DFT results

We ran PBE+D3(BJ) on Ca2NBr (space group R-3m, no. 166) and found that its calculated smallest direct gap is 2.349 eV. We ran PBEsol on InGaN2 (indium gallium nitride) (space group R3m, no. 160) and found that its lowest optical phonon at the zone centre (negative if imaginary) is 102.7 cm⁻¹. We ran PBE+U on V4Fe3AgO12 (vanadium iron silver oxide) (space group R-3, no. 148) and found that its magnetic moment is 0.75 μB per atom. When NaLaZr2O6 (sodium lanthanum zirconium oxide) (space group Fm-3m, no. 225) is calculated with PBE, the electron effective mass is 2.83 electron masses. We ran PBE on MgZn2O3 (magnesium zinc oxide) (space group C2/m, no. 12) (remark: doubtful) and found that its hole mass (harmonic mean over directions) is 1.264 m_e. When WMoAl10 intermetallic (space group P312, no. 149) (under uniaxial strain of +1% in the [1-100] direction, other dimensions fixed) is calculated with EAM (force field), the energy relative to the unstrained cell is 0.542 meV/atom and the uniaxial stress, positive in tension is 0.983 GPa. We ran PBE on KTiSSe (space group Pmm2) and found that its volume is 30.7 Å³ per atom. When YPd3 (Pm-3m) is measured, the formation enthalpy is -316 kJ/mol (give or take 0.067, by direct synthesis calorimetry). We ran PET-OMat-S (machine-learned potential) on AuCu3-type YPd3 and found that its formation energy is -0.87 eV per atom. When PdPtTe2 (palladium platinum telluride) (space group P-3m1, no. 164) is calculated with PBE (remark: without LO-TO splitting), the highest zone-center phonon is 150 cm⁻¹. When YScInN3 (space group Cmmm) is calculated with SevenNet-0+D3(BJ) (machine-learned potential), the bulk modulus is 185 GPa. Experiment gives Mo (Im-3m) a shear modulus of 122 GPa (298 K), a Young's modulus of 320 GPa (fiber), a C11 of 460 GPa (single crystal, 293 K, ultrasonic) and a C12 of 176 GPa (bcc). When Mo (space group Im-3m, no. 229) is calculated with r2SCAN, the density of states within about 0.2 eV of the Fermi level is 0.562 states/eV per atom, the mean Fermi velocity is 8.383 10⁵ m/s, the shear modulus (Hill average) is 127.8 GPa, the Young's modulus (Hill average) is 331.9 GPa, the elastic constant C11 is 497.0 GPa and the elastic constant C12 is 164.4 GPa. When Sn2ZnSe3 (tin zinc selenide) (space group P-3m1, no. 164) is calculated with PET-OMAD-S (machine-learned potential), the volume is 23.4 Å³ per atom.